C₁₄H₁₄N₄O₄ [P1̄, no. 2], +1.5% isotropic strain within the (100) plane by rVV10 -> cell volume per atom 9 Å³ per atom; vs lab value: unstrained C14H14N4O4 (P-1): volume = 9.93 Å³/atom (298 K, diffraction)
Bi2 Co1 O9 Sr3 [P3̄m1, no. 164] by DFT-HSE06 -> net magnetization 0.2 Bohr magnetons per atom
C2 Sc3 [R3̄m, no. 166] by SCAN+rVV10 (remark: doubtful: it includes the strain energy of another functional's geometry) -> formation energy per atom -0.6 eV/atom
Cd1 Pb2 Se4 Zn1 [P3m1, no. 156] by DFT-HSE06 -> cell volume per atom 32 Å³ per atom
Cu2 Hf1 Mn1 S4 [I4̄2m, no. 121], +2% isotropic strain within the (010) plane by PET-OMat-S (machine-learned potential) -> cell volume per atom 21 Å³ per atom
As6 Hg6 Ra1 Sr2 [P3̄1m, no. 162] by PET-MAD-S 1.6 (machine-learned potential) -> cell volume per atom 28 Å³ per atom
iron(II) disulfide [Pnnm, no. 58], in the FeSe₂ lattice by DFT-r2SCAN -> lowest ω_opt(Γ) (< 0 if imaginary) 156.9 1/cm
theta-TaN [P-6m2], -3.6% biaxial strain in the (10-10) plane, other dimensions held by DFT-r2SCAN -> avg. NN distance rNN 2.161 Å, shortest Ta nearest-neighbour distance 2.161 Å, maximum distance from Ta to its first-shell neighbors 2.185 Å